DFT results

In the lab, Cd0.75Hg0.25Te (alloy, F-43m) shows an optical gap of 1.15 eV (film, electrodeposited as x = 0.72, annealed at 300 C with Hg loss, optical absorption).
Task: estimate the r2SCAN result for the (11-20) surface of Cd3HgTe4 [P3m1] (11.5 Å film).
Answer: theoretical smallest direct gap 1.500 eV

Experiment gives bulk Lu2Si2O7 (C2/m) an optical gap of 7.15 eV (10 K, exciton peak in synchrotron VUV luminescence excitation).
Task: estimate the PBEsol result for monoclinic Lu2Si2O7 (0 1 0) [P21/c] (10.6 Å thin film).
Answer: theoretical smallest direct gap 4.009 eV

Task: estimate the HISS result for the (010) surface of Pb3SnSe2Te2 [Cm] (4.4 Å film).
Answer: theoretical smallest direct gap 1.942 eV

Q: What does r2SCAN give for orthorhombic Ag2HgSI2 (1 0 0) [Cmc21] (6.8 Å thin film)?
A: The theoretical smallest direct gap is 2.223 eV.

Q: What does PBEsol give for tetragonal Na2CdSiSe4 (0 0 1) [I-42m] (9.9 Å thin film) (remark: doubtful: the gap is so narrow that the bands may be crossed or inverted)?
A: The theoretical smallest direct gap is 0.060 eV.

Q: What does rVV10 give for a sheet of PtTeCl2 [P-1] (4 layers)?
A: The theoretical smallest direct gap is 1.076 eV.

Q: What does GW (G₀W₀@PBEsol) give for the (010) surface of Sr2CaP4 [Fdd2] (4.3 Å film)?
A: The theoretical smallest direct gap is 2.833 eV.

Q: What does HISS give for tetragonal Cs2CaI4 (1 0 0) [I4/mmm] (12.1 Å thin film)?
A: The theoretical smallest direct gap is 5.181 eV.

Task: estimate the HSE06 result for monoclinic Mg2CdZnS4 (0 1 0) [Cm] (6.0 Å thin film).
Answer: theoretical smallest direct gap 3.799 eV

Q: What does HSE06 give for trigonal Hf2CN4 (10-11) [P-3m1] (5.7 Å thin film)?
A: The theoretical smallest direct gap is 4.018 eV.

Task: estimate the HISS result for trigonal BaAlSnH [P3m1].
Answer: theoretical smallest direct gap 1.765 eV

Q: What does HSE12s+SOC give for rhombohedral Ba2AuN (11-20) [R-3m] (10.0 Å thin film)?
A: The theoretical smallest direct gap is 0.937 eV.

Q: What does LDA give for Mg2CdZnO4 [I-42m]?
A: The theoretical smallest direct gap is 1.232 eV.

Q: What does r2SCAN+D3(BJ) give for an ultrathin sheet of triclinic YAsS4 [P-1] (2-layer)?
A: The theoretical smallest direct gap is 1.876 eV.

Q: What does HSE06 give for the (100) surface of CsAlTe2 [I4/mcm] (13.5 Å film)?
A: The theoretical smallest direct gap is 2.983 eV.

Q: What does N12-SX give for orthorhombic In2AlAs3 [Cmc21]?
A: The theoretical smallest direct gap is 1.269 eV.

Q: What does r2SCAN give for monoclinic RbZnI3 (0 0 1) [C2/m] (11.7 Å thin film)?
A: The theoretical smallest direct gap is 3.936 eV.

Q: What does HSE03 give for orthorhombic BaCdO2 [Pnma]?
A: The theoretical smallest direct gap is 2.170 eV.

Q: What does HSE06 give for hexagonal Sc2CS (11-20) [P63/mmc] (8.5 Å thin film)?
A: The theoretical smallest direct gap is 1.009 eV.

When Bi2Se2Te (alloy, R-3m) is measured, the band gap is 0.25 eV (ARPES at 10-80 K).
Task: estimate the LDA result for orthorhombic Bi2Se2Te [Immm].
Answer: theoretical smallest direct gap 0.320 eV

Q: What does LDA give for monoclinic SnZrBr6 [C2/m]?
A: The theoretical smallest direct gap is 1.864 eV.

Task: estimate the HSE03+SOC result for monoclinic CsLiPbSe2 (0 0 1) [C2/m] (9.8 Å thin film).
Answer: theoretical smallest direct gap 1.877 eV

Q: What does HISS give for rhombohedral CdZn2S3 (11-20) [R3m] (3.9 Å thin film)?
A: The theoretical smallest direct gap is 4.169 eV.

Q: What does PBEsol give for the (100) surface of NaAuO2 [Cmcm] (5.4 Å film)?
A: The theoretical smallest direct gap is 0.886 eV.